Experiment gives SrSnO3 (Pnma) a volume of 13.13 Å³/atom (diffraction). r²SCAN0 gives orthorhombic SrSnO3 (Pnma) an average volume per atom of 13 Å^3/atom.

r²SCAN predicts that Sc2ZnN (P4/nmm) has an average volume per atom of 15 Å^3/atom.

r²SCAN predicts that Gd4CCl5 (C2/m) has an average volume per atom of 24 Å^3/atom.

r²SCAN+rVV10 gives Tl2CdSnS4 (I-42m) an average volume per atom of 25 Å^3/atom.

PBEsol predicts that Mo1 W7 (Im-3m, no. 229) has an average volume per atom of 16 Å^3/atom.

r²SCAN predicts that Nb13V26C26O (R3) (no spin) has an average volume per atom of 11 Å^3/atom.

r²SCAN predicts that Sm5Ga2Te2 (Cmce) has an average volume per atom of 28 Å^3/atom.

Measurements on Cs2Ag2ZrTe4 (C222) find a volume of 35.74 Å³/atom (diffraction). r²SCAN+rVV10 gives Cs2Ag2ZrTe4 (C222) an average volume per atom of 36 Å^3/atom.

r²SCAN gives Co4 Ge1 Mn3 (I4/mmm, no. 139) an average volume per atom of 11 Å^3/atom.

r²SCAN+rVV10 gives Bi2 Cl3 I6 Rb3 (P-3m1, no. 164) an average volume per atom of 41 Å^3/atom.

r²SCAN predicts that Pt2 Rb1 S3 (R-3m, no. 166) has an average volume per atom of 24 Å^3/atom.

r²SCAN+rVV10 predicts that C1 O1 Sc2 (R-3m, no. 166) has an average volume per atom of 12 Å^3/atom.

r²SCAN predicts that P1 Sc1 Ti1 (Pnma, no. 62) has an average volume per atom of 17 Å^3/atom.

In the lab, Ge1 Mn1 Nb1 (P-62m) shows a volume of 14.94 Å³/atom (diffraction). r²SCAN gives Ge1 Mn1 Nb1 (P-62m, no. 189) an average volume per atom of 15 Å^3/atom.

r²SCAN+rVV10 gives Bi3 In1 Te6 (Cm, no. 8) an average volume per atom of 34 Å^3/atom.

r²SCAN predicts that Nb2 O12 Y5 (C2/m, no. 12) has an average volume per atom of 13 Å^3/atom.